## ZnHg2SSe2 [Cmc21]
PET-OMat-S (machine-learned potential) results
min. optical phonon freq. at Γ (imag. as negative): 23.71 cm-1
mean phonon thermal conductivity κ_ph at a temperature of 300 K: 0.732 W/m-K
average lattice thermal conductivity of the isotopically pure crystal at 300 K: 0.734 W/m-K

## TaCoRh2 [P4/mmm]
PBEsol+DMFT results
largest long-lived d-shell local moment in the paramagnetic state: 0.319 μB
maximum equal-time d-shell moment: 1.503 μB
quasiparticle mass renormalization: 1.388

## YScCu [I4mm]
HSEsol results
theoretical band gap E_g: 0.00 eV

## ordered In0.2Al0.8P0.2As0.8 [R3m], [0001] axis strained uniaxially by +1.5%
GGA-PBEsol results
remark: doubtful
ε_s: 12.4

## AgRbBi2S4 [C2]
r2SCAN+rVV10 results
theoretical band gap E_g: 1.38 eV

## Zr2Pt [Immm]
MS-PBEl results
remark: doubtful: it includes the strain energy of another functional's geometry
formation energy from the elements: -0.77 eV/atom

## LaCdAsO [P4/nmm]
HSE results
theoretical band gap E_g: 1.83 eV

## B4PAsSb2 [R3m], [11-20] axis strained uniaxially by +0.5%
DFT-LDA results
volume: 15.0 A^3/atom

## Sc4PdNi2Cu [R-3m], +1% biaxial strain in (10-10), no Poisson relaxation
GGA-PBEsol results
remark: without LO-TO splitting
highest optical phonon frequency at Γ: 252 cm-1

## AgZn2InSe4 [I-42m], -1.5% biaxial strain in the (001) plane
HSE results
remark: without LO-TO splitting
highest optical phonon frequency at Γ: 224 cm-1

## MoRu [Pmma]
LDA (VWN) results
density of states within about 0.2 eV of the Fermi energy: 1.175 states/eV per atom
average Fermi velocity: 3.738 10⁵ m/s

## CuY3N2S2 [P-4m2]
GGA-PBEsol results
C13: 88.40 GPa
C33: 83.19 GPa
C44: 3.67 GPa
ν_VRH: 0.449
longitudinal acoustic velocity (polycrystalline average): 4.735 km s⁻¹
transverse sound velocity v_t of the polycrystalline aggregate: 1.441 km s⁻¹

## Mg2Co3In [Cmmm], fixed Mg2Rh3In cell
HSE results
density of states within about 0.2 eV of the Fermi energy: 0.258 states/eV per atom
spin polarization P close to the Fermi level: -20.14 %
largest atomic spin magnetic moment: 1.901 μB

## CdBe3S3Se [Pmm2], -3% uniaxial strain along [100]
DFT-LDA results
strain energy: 6.170 meV/atom
uniaxial stress (tension positive): -4.043 GPa

## AuSn2 [R-3m], shear strain of +0.75% between the [11-20] and [0001] directions
HSE results
theoretical band gap E_g: 0.00 eV
experimental value: unstrained AuSn2 (Pbca): band gap 0 eV (a metal, no gap)

## Ca2Al2Se5 [Ima2]
GGA-PBEsol results
remark: doubtful
ε_s: 15.8

## KNa2BiBr6 [R3], +0.8% equibiaxial strain in (0001)
TASK results
theoretical min. direct gap: 4.918 eV

## Sr2Co2GaGe [P4mm], fixed Sr2Ir2GaGe cell
HSE results
magnetic moment per atom: 0.61 μ_B/atom

## CoNiCd2 [P4/mmm]
DFT-LDA results
volume: 14.0 A^3/atom

## ordered PtSe1.5Te0.5 [P3m1], [1-100] axis strained uniaxially by +1%
DFT-LDA results
density of states within about 0.2 eV of the Fermi energy: 0.320 states/eV per atom

## Ba4N2HI [R-3m], on the lattice of Ba4N2HBr
HSE results
theoretical min. direct gap: 1.942 eV

## α-stannous sulfide [Pnma], at p = 3 GPa
optB86b-vdW results
volume: 22.7 A^3/atom
experimental value: SnS (Pnma) at ambient pressure: volume 24.31 Å³/atom (diffraction)

## YScAl2N4 [C2/m], +4.5% equibiaxial strain in (001)
r²SCAN results
strain energy: 35.40 meV/atom
direction-averaged in-plane stress σ_ip (positive for tension): 11.39 GPa

## CdI2-type silicon(IV) sulfide, [11-20] axis strained uniaxially by -1%
HSE06+D3 results
theoretical min. direct gap: 2.925 eV
strain energy: 1.231 meV/atom
uniaxial stress (tension positive): -2.145 GPa

## TiNb2Si2C5 [R3m]
r2SCAN+SOC results
formation energy from the elements: -0.07 eV/atom

## NbVN2 [Pmm2], SL with (m, n) = (3, 3)
GGA-PBEsol results
formation energy from the elements: -1.28 eV/atom

## ZnSc2Hf [P4/mmm], on the lattice of MgSc2Hf
r²SCAN results
remark: doubtful: two programs disagree under PBEsol
c-axis resistivity–mean free path product: 31.78 10⁻¹⁶ Ω m²

## Pt5Au [P4/mmm]
DFT-LDA results
volume: 15.1 A^3/atom

## D022 VNi3, +0.75% equibiaxial strain in (001)
PET-OMAD-S (machine-learned potential) results
min. optical phonon freq. at Γ (imag. as negative): 212.7 cm-1

## Sc2Cd [Cmcm]
PET-OMat-S (machine-learned potential) results
volume: 23.0 A^3/atom

## Ni8Li3Cu [P-3m1]
mBEEF results
magnetic moment per atom: 0.41 μ_B/atom

## delta-Al3Ni2 [P-3m1], [11-20] axis strained uniaxially by -3%
DFT-LDA results
volume: 12.8 A^3/atom